Computed values

GGA-PBE predicts that rhombohedral ordered Ga0.6Al0.4P0.2As0.8 (space group R3m) (-1% uniaxial strain along [0001]) has a lattice parameter a of 4.034 Å, a c of 48.81 Å, a crystallographic density Dx of 4.301 g/cm^3, a mean nearest-neighbour (NN) spacing of 2.446 Å, a smallest first-neighbour distance of phosphorus of 2.374 Å and a longest P–X distance (X = first-shell neighbor) of 2.440 Å.

GGA-PBEsol gives monoclinic Na2Cu2TeO6 (space group C2/m) a lattice parameter a of 5.800 Å, a unit-cell edge length b of 8.648 Å, a c of 5.986 Å, a crystallographic density Dx of 4.827 g/cm^3, a mean nearest-neighbour (NN) spacing of 2.011 Å and a lattice parameter β (conventional cell) of 114.6 deg. In the lab, Na2Cu2TeO6 (C2/m) shows a = 5.706, b = 8.675, c = 5.938 Å (single crystal, single-crystal X-ray diffraction, on the paper's own axes).

GGA-PBEsol gives rhombohedral LiSbS2 (space group R3m) a lattice parameter a of 4.528 Å, a c of 16.53 Å, a crystallographic density Dx of 3.273 g/cm^3, a mean nearest-neighbour (NN) spacing of 2.425 Å and a shortest Li nearest-neighbor distance of 2.463 Å.

GGA-PBE gives tetragonal ordered Ta0.5Nb0.5 (space group P4/nmm) (-1% biaxial strain in the (001) plane) a lattice parameter a of 3.280 Å, a c of 13.43 Å, a crystallographic density Dx of 12.59 g/cm^3, a mean nearest-neighbour (NN) spacing of 2.860 Å, a smallest first-neighbour distance of tantalum of 2.861 Å and a longest Ta–X distance (X = first-shell neighbor) of 2.870 Å.

r²SCAN predicts that trigonal PtNiAl3 (space group P3m1) (at 16 GPa) has a lattice parameter a of 3.987 Å, a c of 4.922 Å, a crystallographic density Dx of 8.204 g/cm^3, a mean nearest-neighbour (NN) spacing of 2.395 Å, a smallest first-neighbour distance of platinum of 2.429 Å and a longest Pt–X distance (X = first-shell neighbor) of 2.765 Å.

r²SCAN predicts that fluorite-type cobalt disilicide (space group Fm-3m) (at 3 GPa) has a lattice parameter a of 5.288 Å, a crystallographic density Dx of 5.171 g/cm^3, a mean nearest-neighbour (NN) spacing of 2.290 Å, a smallest first-neighbour distance of cobalt of 2.290 Å, a longest Co–X distance (X = first-shell neighbor) of 2.290 Å and a (V − V0)/V0 of -1.446 %. When CoSi2 (cubic, Fm-3m) at ambient pressure is measured, a = 5.364 Å and the density is 4.9 g/cm³ (298 K).

GGA-PBE predicts that monoclinic Fe3CoNi8 (space group P2/m) (+2.25% uniaxial strain along [001]) has a lattice parameter a of 5.041 Å, a unit-cell edge length b of 3.482 Å, a c of 8.084 Å, a crystallographic density Dx of 8.594 g/cm^3, a mean nearest-neighbour (NN) spacing of 2.491 Å and a smallest first-neighbour distance of iron of 2.487 Å.

GGA-PBEsol gives monoclinic ordered CoGe0.25Si0.75 (space group P21) (+1% uniaxial strain along [001]) a lattice parameter a of 6.256 Å, a unit-cell edge length b of 4.428 Å, a c of 6.364 Å, a crystallographic density Dx of 7.396 g/cm^3, a mean nearest-neighbour (NN) spacing of 2.313 Å and a smallest first-neighbour distance of germanium of 2.356 Å.

GGA-PBEsol predicts that tetragonal KCuVN2 (space group P-4m2) (-1.5% biaxial strain in the (001) plane) has a lattice parameter a of 3.438 Å, a c of 6.185 Å, a crystallographic density Dx of 4.124 g/cm^3, a mean nearest-neighbour (NN) spacing of 2.121 Å, a smallest first-neighbour distance of nitrogen of 1.965 Å and a longest N–X distance (X = first-shell neighbor) of 1.965 Å.

r²SCAN predicts that rhombohedral Al4HfZrC5 (space group R3m) (+1% biaxial strain in the (0001) plane) has a lattice parameter a of 3.361 Å, a c of 40.73 Å, a crystallographic density Dx of 5.472 g/cm^3, a mean nearest-neighbour (NN) spacing of 2.091 Å, a smallest first-neighbour distance of zirconium of 2.373 Å and a longest Zr–X distance (X = first-shell neighbor) of 2.387 Å.

GGA-PBE predicts that rutile (titanium(IV) oxide) (at 6 GPa) has a lattice parameter a of 4.594 Å, a c of 2.953 Å, a crystallographic density Dx of 4.255 g/cm^3, a mean nearest-neighbour (NN) spacing of 1.950 Å, a smallest first-neighbour distance of titanium of 1.950 Å and a longest Ti–X distance (X = first-shell neighbor) of 1.975 Å. When TiO2 (rutile, P42/mnm) at ambient pressure is measured, a = 4.593, c = 2.961 Å and the density is 4.25 g/cm³ (synthetic).

GGA-PBE predicts that PbCd3Se2Te2 (space group Pm) has a lattice parameter a of 7.823 Å, a unit-cell edge length b of 4.600 Å, a c of 15.79 Å, a crystallographic density Dx of 5.633 g/cm^3, a mean nearest-neighbour (NN) spacing of 2.772 Å and a lattice parameter β (conventional cell) of 96.65 deg.

DFT-LDA predicts that monoclinic PdNiGe2 (space group P21/m) (-1.5% biaxial strain in the (001) plane) has a lattice parameter a of 5.425 Å, a unit-cell edge length b of 3.415 Å, a c of 6.054 Å, a crystallographic density Dx of 9.192 g/cm^3, a mean nearest-neighbour (NN) spacing of 2.361 Å and a smallest first-neighbour distance of nickel of 2.301 Å.

PBE+U gives KMgVF6 (space group Imma) a lattice parameter a of 7.252 Å, a unit-cell edge length b of 7.510 Å and a c of 10.45 Å.

r²SCAN predicts that trigonal Sn5SiGe6 (space group P31m) has a lattice parameter a of 7.352 Å, a c of 7.003 Å, a crystallographic density Dx of 5.356 g/cm^3, a mean nearest-neighbour (NN) spacing of 2.544 Å, a smallest first-neighbour distance of germanium of 2.422 Å and a longest Ge–X distance (X = first-shell neighbor) of 2.678 Å.

GGA-PBEsol predicts that orthorhombic yttrium monoaluminate (space group Imma) (-2% biaxial strain in the (001) plane) has a lattice parameter a of 5.093 Å, a unit-cell edge length b of 7.267 Å, a c of 5.299 Å, a crystallographic density Dx of 5.550 g/cm^3, a mean nearest-neighbour (NN) spacing of 1.944 Å and a smallest first-neighbour distance of aluminum of 1.872 Å. Measurements on unstrained YAlO3 (Pnma) find a density of 5.37 g/cm³ (298 K, Ce-activated).

GGA-PBEsol predicts that InGaAl4P6 (space group C222) (+1.5% uniaxial strain along [010]) has a lattice parameter a of 5.510 Å, a unit-cell edge length b of 16.79 Å, a c of 5.511 Å, a crystallographic density Dx of 3.116 g/cm^3, a mean nearest-neighbour (NN) spacing of 2.383 Å and a smallest first-neighbour distance of indium of 2.517 Å.

GGA-PBEsol gives shandite-type Co3Sn2S2 a lattice parameter a of 5.296 Å, a c of 12.97 Å, a crystallographic density Dx of 7.564 g/cm^3, a mean nearest-neighbour (NN) spacing of 2.287 Å, a smallest first-neighbour distance of sulfur of 2.142 Å and a longest S–X distance (X = first-shell neighbor) of 2.142 Å. As measured, Co3Sn2S2 (R-3m) has a = 5.37 Å (rhombohedral) and a density of 7.29 g/cm³ (rhombohedral, 123 K, calculated from X-ray cell).

PBE+U gives Ca2Fe2GeO7 (space group P-421m) a lattice parameter a of 8.020 Å and a c of 5.297 Å.

GGA-PBEsol predicts that orthorhombic Ti2TaMo3 (space group Cmmm) (+2% biaxial strain in the (001) plane) has a lattice parameter a of 3.240 Å, a unit-cell edge length b of 4.684 Å, a c of 12.68 Å, a crystallographic density Dx of 9.747 g/cm^3, a mean nearest-neighbour (NN) spacing of 2.647 Å and a smallest first-neighbour distance of molybdenum of 2.618 Å.

GGA-PBE predicts that Ruddlesden-Popper La2CoO4 (space group I4/mmm) has a lattice parameter a of 3.823 Å, a c of 12.84 Å, a crystallographic density Dx of 7.096 g/cm^3, a mean nearest-neighbour (NN) spacing of 2.150 Å, a smallest first-neighbour distance of lanthanum of 2.351 Å and a longest La–X distance (X = first-shell neighbor) of 2.757 Å.

GGA-PBE predicts that tetragonal LuCo4P4 (space group P42/nmc) has a lattice parameter a of 5.661 Å and a c of 7.212 Å.

GGA-PBEsol predicts that monoclinic ordered Si2.5Ge0.5C2 (space group Cm) (+0.5% uniaxial strain along [100]) has a lattice parameter a of 10.84 Å, a unit-cell edge length b of 3.157 Å, a c of 8.030 Å, a crystallographic density Dx of 3.616 g/cm^3, a mean nearest-neighbour (NN) spacing of 1.943 Å and a smallest first-neighbour distance of silicon of 1.889 Å.

GGA-PBEsol predicts that a 2D sheet of ordered PbS0.5Se0.5 has a lattice parameter a of 4.251 Å, a unit-cell edge length b of 4.256 Å, a mean nearest-neighbour (NN) spacing of 2.725 Å, a thickness between the outermost atoms of 2.778 Å, a smallest first-neighbour distance of selenium of 2.778 Å and a longest Se–X distance (X = first-shell neighbor) of 3.019 Å.

GGA-PBE gives Ti3CN2 (space group P21/m) (-1% biaxial strain in the (001) plane) a lattice parameter a of 5.189 Å, a unit-cell edge length b of 2.991 Å, a c of 7.446 Å, a crystallographic density Dx of 5.277 g/cm^3, a mean nearest-neighbour (NN) spacing of 2.114 Å and a smallest first-neighbour distance of titanium of 2.105 Å.

PBE+D3(BJ) gives trigonal ordered In0.75Ga0.25Se0.75S0.25 (space group P3m1) (at 4 GPa) a lattice parameter a of 3.824 Å, a c of 15.56 Å, a crystallographic density Dx of 5.756 g/cm^3, a mean nearest-neighbour (NN) spacing of 2.543 Å, a smallest first-neighbour distance of selenium of 2.477 Å and a longest Se–X distance (X = first-shell neighbor) of 2.604 Å.

GGA-PBE gives trigonal HfVWN3 (space group P3m1) (at 4.5 GPa) (remark: doubtful: the cell's symmetry or starting geometry may have kept it from a lower structure) a lattice parameter a of 3.040 Å, a c of 7.576 Å, a crystallographic density Dx of 12.47 g/cm^3, a mean nearest-neighbour (NN) spacing of 2.138 Å and a ⟨d⟩ from the W site to its 6 NNs of 2.178 Å.

GGA-PBEsol gives tetragonal Co3NiSi8 (space group I4/mmm) a lattice parameter a of 5.338 Å, a c of 10.66 Å, a crystallographic density Dx of 5.033 g/cm^3, a mean nearest-neighbour (NN) spacing of 2.306 Å, a smallest first-neighbour distance of cobalt of 2.304 Å and a longest Co–X distance (X = first-shell neighbor) of 2.304 Å.

r²SCAN predicts that tetragonal PbAl2HfO6 (space group P4/mmm) has a lattice parameter a of 3.685 Å, a c of 7.432 Å, a crystallographic density Dx of 8.815 g/cm^3 and a mean nearest-neighbour (NN) spacing of 1.979 Å.

r²SCAN predicts that double perovskite Rb2AgSbCl6 (+2.4% biaxial strain in the (111) plane) has a lattice parameter a of 10.68 Å, a crystallographic density Dx of 3.346 g/cm^3, a mean nearest-neighbour (NN) spacing of 2.864 Å, a smallest first-neighbour distance of silver of 2.694 Å, a longest Ag–X distance (X = first-shell neighbor) of 2.694 Å and a lattice strain perpendicular to the (111) planes of -2.835 %.

GGA-PBE gives wurtzite CdSe (space group P63mc) a lattice parameter a of 4.383 Å, a c of 7.154 Å, a crystallographic density Dx of 5.340 g/cm^3 and a mean nearest-neighbour (NN) spacing of 2.682 Å. Experimentally, it has a = 6.05 Å and a density of 5.74 g/cm³ (300 K).

GGA-PBE predicts that rock-salt gadolinium(III) nitride has a lattice parameter a of 4.984 Å, a crystallographic density Dx of 9.186 g/cm^3, a mean nearest-neighbour (NN) spacing of 2.492 Å, a smallest first-neighbour distance of gadolinium of 2.492 Å and a longest Gd–X distance (X = first-shell neighbor) of 2.492 Å. In experiments on it, a = 4.999 Å and the density is 9.1 g/cm³ (NaCl type).